Simulation summary

Ga4SeS3 (space group P3m1), -2.4% (0001) biaxial strain, out-of-plane dimension fixed by GW (G₀W₀@PBE) => calculated band gap 2.30 eV
GeSc2Se2Te2 (space group I-4m2), (001) plane strained biaxially by +1.6% by DFT-HSE06 (remark: doubtful: the step to a band edge, which was taken from another method's bands, may not hold here) => calculated band gap 0.81 eV
nickelous bromide (space group R-3m), +2.4% (0001) biaxial strain, out-of-plane dimension fixed by vdW-DF-C09 => calculated band gap 0.49 eV; vs lab value: unstrained NiBr2 (R-3m): band gap 3.5 eV (single crystal, 100 K, photoconductivity)
sodium lanthanum titanate (space group I-42m), shear strain of +1.5% between the [110] and [001] directions by DFT (LDA) (remark: doubtful: the cells may differ in a second way, such as a distortion that only some of them made, so their differences needn't come from the stated change) => calculated band gap 1.99 eV